PBE+D3(BJ) run on hexagonal ordered AlSe0.5S0.5 [P-6m2], P-6m2 order with 33% unlike pairs finished: calculated band gap = 1.20 eV
LAK run on Sb2Se2Te, 2D form, +1.5% biaxial strain in its plane (remark: doubtful) finished: ionization potential (IP) = 5.84 eV
DFT (PBEsol) run on orthorhombic PbSi2C2Sn [Imm2] finished: crystal density = 6.258 g/cm^3, mean nearest-neighbour distance = 2.079 Å, lattice parameter a = 3.088 Å, unit cell dimension b = 3.249 Å, cell parameter along the c axis = 21.48 Å, ⟨dNN⟩ (Pb site, 2-fold coordination) = 2.873 Å
PBEsol0 run on monoclinic Ge4SSeTe2 [C2/m] finished: calculated band gap = 0.83 eV
DFT (PBE) run on monoclinic PdCo3Te4 [P2/m], -3.6% biaxial strain in the (100) plane (remark: doubtful) finished: cell volume per atom = 18.1 Å³ per atom
rev-vdW-DF2 run on rock-salt GeSe [Fm-3m] finished: cell volume per atom = 22.4 Å³ per atom [experiment: GeSe (Pnma): volume 22.91 Å³/atom (diffraction)]
DFT (PBE) run on rhombohedral perovskite lanthanum aluminate, +1.6% uniaxial strain along [1-100] finished: energy difference ΔE with respect to the unstrained lattice = 2.409 meV per atom, uniaxial stress (tension positive) = 4.501 GPa
r2SCAN meta-GGA run on cubic perovskite potassium nickel trifluoride [Pm-3m], +3% biaxial strain in the (001) plane, other dimensions held finished: highest Γ-point phonon frequency of the simulation cell = 493.0 1/cm, maximum spin magnetic moment on a single atom = 1.690 μB, energy difference ΔE with respect to the unstrained lattice = 14.21 meV per atom, mean in-plane normal stress in the tension-positive convention = 5.470 GPa [experiment: unstrained KNiF3 (cubic, Pm-3m): ordered moment 2.2 μB (for Ni, 4.2 K)]
DFT (PBEsol) run on InGa4P5 [R3m], at 1 GPa finished: me* = 0.19 m_e
SCAN run on trigonal Al2Hf4CN [P-3m1] finished: density of electronic states g(E) within roughly 0.2 eV on either side of the Fermi level = 0.334 states/eV per atom
SevenNet-0 (machine-learned potential) run on tetragonal TeMoO6 [P4/mmm] finished: cell volume per atom = 14.1 Å³ per atom
DFT (PBE) run on orthorhombic KNaSbNbO6 [Pmmm] finished: me* = 0.29 m_e